{"compound": "CrHg₂O₅", "space_group": "#12", "method": "r²SCAN", "density [g/cm³]": 6.62, "cohesive energy [eV/atom]": 3.42}
{"compound": "Nb₆HfMg₂O₁₁", "space_group": "#164", "method": "r²SCAN", "bulk modulus [GPa]": 203}
{"compound": "PaNaO₃", "space_group": "#62", "method": "HSE", "computed least direct gap [eV]": 5.10}
{"compound": "Cl|Si1Ge1|H at −1.5% strain with 8×10¹² holes per cm²", "method": "r²SCAN", "Stark shift of the gap [meV]": -52, "gate voltage [V]": -1.62, "capacitance-equivalent thickness [nm]": 1.63}
{"compound": "BeNdON", "space_group": "#186", "method": "r²SCAN", "remark": "4f moments left out", "net moment [μB/atom]": 0.00}
{"compound": "AlGaS₃", "space_group": "#9", "method": "r²SCAN", "volume [Å³/atom]": 21.9}
{"compound": "CH₃SeH adsorbed on a Ge–Ge dimer of the Ge(100) surface under +1% strain", "method": "CCSD(T) embedded in MP2", "binding energy of the intact molecule [eV]": 0.817, "barrier to moving the hydrogen [eV]": 0.104, "binding energy of the split molecule [eV]": 2.47, "energy released on splitting [eV]": 1.66}
{"compound": "YOs2RhB2", "space_group": "Cmmm", "system": "(010) surface", "method": "r²SCAN", "surface energy [J/m2]": 2.26}
{"compound": "Cs2CaI4", "space_group": "I4/mmm", "method": "r2SCAN+rVV10", "net moment [μB/atom]": 0.00}
{"compound": "CaZrNi4", "space_group": "F-43m", "system": "(100) surface, no spin", "method": "r²SCAN", "work function [eV]": 3.36}
{"compound": "BP, doped with 10^16.3 cm⁻³ Be, grown at 900 °C with anion share 0.5", "method": "VASP (PBEsol with hybrid band edges)", "log10 of the holes per cm³": 16.28, "log10 of the solubility per cm³": 18.31, "supersaturation [eV]": -0.760}
{"compound": "γ0-lithium magnesium orthosilicate", "method": "r²SCAN", "net moment [μB/atom]": 0.00}
{"compound": "CuKRbP", "space_group": "#62", "method": "r2SCAN+rVV10", "volume [Å³/atom]": 26.9}
{"compound": "In₂PAs strained by −1% and capped with AlSb, cation layer first", "method": "GGA-PBEsol", "size of the barrier's strain [%]": 3.82}
{"compound": "CsCl-type cesium hydride", "space_group": "#221", "observed": "CsH (Fm-3m): band gap 4.4 eV (at zero pressure)", "method": "HSE", "computed least direct gap [eV]": 3.66}
{"compound": "La2TeF4", "space_group": "R-3m", "method": "r²SCAN", "net moment [μB/atom]": 0.00}
{"compound": "hexagonal tungsten carbide", "system": "(11-20) face", "observed": "WC (P-6m2): work function 3.7 eV", "method": "r2SCAN+rVV10", "work function [eV]": 4.78}
{"compound": "Nd4CdS5F4", "space_group": "P4/nmm", "method": "r²SCAN", "density [g/cm³]": 5.82, "energy above competing phases [meV/atom]": 95}
{"compound": "Al₂CuPt₄Co", "space_group": "#139", "method": "r²SCAN", "density [g/cm³]": 14.41, "energy above competing phases [meV/atom]": 27, "cohesive energy [eV/atom]": 5.51, "states at Fermi level [per eV per atom]": 0.34}
{"compound": "Bi₂TbO₄Cl", "space_group": "#123", "observed": "volume 16.63 Å³/atom (diffraction)", "method": "r²SCAN", "volume [Å³/atom]": 16.8}
{"compound": "NbNaO₂", "space_group": "#194", "system": "(0001) face", "method": "r²SCAN", "surface energy [J/m2]": 1.15}
{"compound": "SrPtBe", "space_group": "P213", "system": "(100) surface", "method": "r2SCAN+rVV10", "surface energy [J/m2]": 1.04}
{"compound": "PdBa₂H", "space_group": "#123", "method": "r²SCAN", "volume [Å³/atom]": 31.3}
{"compound": "Na₃NO₄ (sodium orthonitrate)", "space_group": "#161", "method": "r²SCAN", "density [g/cm³]": 2.74, "cohesive energy [eV/atom]": 3.54}
{"compound": "Cs₃OCl", "space_group": "#62", "method": "r2SCAN+rVV10", "net moment [μB/atom]": 0.00}
{"compound": "Ga₂₄In₁₂N₃₆:Ca (4 nm thick)", "method": "HSE06 with charge correction, with the valence edge from PBE+U shifted to HSE06", "level above the valence edge [eV]": 0.4990}
{"compound": "Ir2SiB2", "space_group": "I4/mmm", "method": "GGA-PBE", "energy of formation [eV/atom]": -0.23}
{"compound": "ZnTe:Li (N_Li = 10^20.6 cm⁻³, T_growth = 1000 °C, anion share = 1)", "method": "Our DFT code (r2SCAN)", "log10 of the holes per cm³": 20.45, "log10 of the solubility per cm³": 20.75, "supersaturation [eV]": -0.0417}
{"compound": "NaCuO₂ (sodium cuprate(III))", "space_group": "#63", "method": "HSE", "computed band gap [eV]": 2.46}
{"compound": "TiTe3", "space_group": "P63/mcm", "method": "rev-vdW-DF2", "net moment [μB/atom]": 0.00}
{"compound": "ScYO₂Te", "space_group": "#63", "method": "a search for surface states (r2SCAN)", "computed gap at the face [eV]": 0.96}
{"compound": "Cs₃LaAs₂O₇", "space_group": "#156", "method": "r²SCAN", "net moment [μB/atom]": 0.00}